First-principles data

* ThCuPO (P4/nmm), +2% biaxial strain in the (110) plane, other dimensions held: HSE06 calculated energy gap 0.00 eV
* Fr2ZnCdAs2 (#187), +0.5% (0001) biaxial strain: HSEsol+SOC (remark: doubtful: so small a gap may close between the k-points) calculated energy gap 0.05 eV
* Fe2TeSeS2 (#6), at p = 8 GPa: r2SCAN calculated energy gap 0.00 eV
* RbMoO3Cl (#11): LDA (remark: doubtful: the gap is so narrow that the bands may be crossed or inverted) calculated energy gap 0.05 eV
* SrPbSn2O6 (#121), +1.5% (100) biaxial strain: r2SCANh calculated energy gap 2.82 eV
* C14H8Se2 (#14): evGW@r2SCAN calculated energy gap 4.59 eV
* CrCo2B4 (#71): AM05 calculated energy gap 0.00 eV
* carbon diselenide (CSe2) (#60), at p = 2 GPa: HSE06+D3 calculated energy gap 2.33 eV
* TaNbI6Br2 (C2), +0.75% uniaxial strain along [010]: HSE06+D3 calculated energy gap 1.03 eV
* CsPbInBr5Cl (#1): AM05 calculated energy gap 2.66 eV
* Zr4MoCN4 (#44): r2SCAN calculated energy gap 0.00 eV
* lutetium oxide (Lu2O3) (#164), in the Tb2O3 lattice: HSE06 calculated energy gap 5.19 eV; vs experimental value: unstrained Lu2O3 (cubic, Ia-3): band gap = 5.8 eV
* KScS2 (P63/mmc): revM06 calculated energy gap 4.42 eV
* CaPb3Ge2O8 (#5), uniaxially strained by -1% along [010]: DD-r2SCANH calculated energy gap 4.84 eV
* MgZn2O3 (#156), uniaxially strained by -1.2% along [11-20]: evGW0@r2SCAN calculated energy gap 3.44 eV; vs experimental value: MgZn2O3 (alloy, P63mc): band gap = 3.99 eV (film, optical transmission)
* PbAs2O6 (P-31m), on the lattice of PbV2O6: HSE06 calculated energy gap 3.35 eV
* B2PAs (#160), +2.4% biaxial strain parallel to (10-10), zero out-of-plane strain: HSE06 calculated energy gap 1.58 eV
* LaPdSi2 (#63): BLYP calculated energy gap 0.00 eV
* InGa2NAs2 (P3m1): LDA calculated energy gap 0.00 eV
* Ta5Ag3 (#35): PBEsol calculated energy gap 0.00 eV
* Y2Ir6Al (#12), in the Y2Pt6Al lattice: r2SCAN calculated energy gap 0.00 eV
* Si5Ge6C (Pm): PBEsol calculated energy gap 0.00 eV
* K2Zr2O5 (#12): LDA calculated energy gap 3.60 eV
* YGaGe (P63/mmc), on the lattice of YSiGe: r2SCAN calculated energy gap 0.00 eV
* VIr3 (#221): PBEsol+DMFT calculated energy gap 0.00 eV
* LiNCO (R3m): GW (G₀W₀@PBE) calculated energy gap 7.73 eV
* TaTiCo3Cu (#160), uniaxially strained by +1.6% along [0001]: HSE06 calculated energy gap 0.00 eV
* Au2SnBi (#187), ordered P-6m2 structure with 50% unlike-atom pairs: PBEsol calculated energy gap 0.00 eV
* LiAlTiSe4 (I-4): HSE06 calculated energy gap 2.48 eV
* Ba2NiPtO6 (#156): HSE06 calculated energy gap 2.45 eV
* Ag4TeO5 (I4/m): HSE06 calculated energy gap 0.87 eV
* Li2MoTe4 (#121), at p = 3 GPa: SCAN calculated energy gap 0.00 eV